RPBE gives the (10-10) surface of CoAuSn2 [P-3m1] (no spin) a work function of 4.2 eV.
r2SCAN+rVV10 predicts that Cd2TeSe [I-42d] has a shear modulus of 14 GPa and a Young's modulus of 38 GPa.
the study of doping limits (r2SCAN, against HSE06's band edges) predicts that TiNb3O6 [R-3] has a n-type doping limit below the conduction-band bottom of -0.36 eV.
DFT-r2SCAN gives Nb4O5 (niobium oxide) [Cmmm] a volume of 12 Å³/atom. Experimentally, Nb4O5 (P42/nmc) has a volume of 11.83 Å³/atom (diffraction).
DFT-r2SCAN predicts that BeN4Si2Zn [I-4] has a density of 4.17 g/cm³, an energy above competing phases of 51 meV/atom and a cohesive energy of 5.34 eV/atom.
DFT-r2SCAN gives a (012)-oriented surface of Ir2Si (iridium silicide) [Pnma] a surface energy of 2.2 J/m2.
DFT-r2SCAN gives Hf3FeGe3 (hafnium iron germanide) [C2/m] a density of 11.22 g/cm³, an energy above competing phases of 35 meV/atom, a cohesive energy of 5.66 eV/atom and a states at Fermi level of 0.40 per eV per atom.
DFT-r2SCAN gives a (312)-oriented surface of Th2Ge (thorium germanide) [I4/mcm] a work function of 3.2 eV.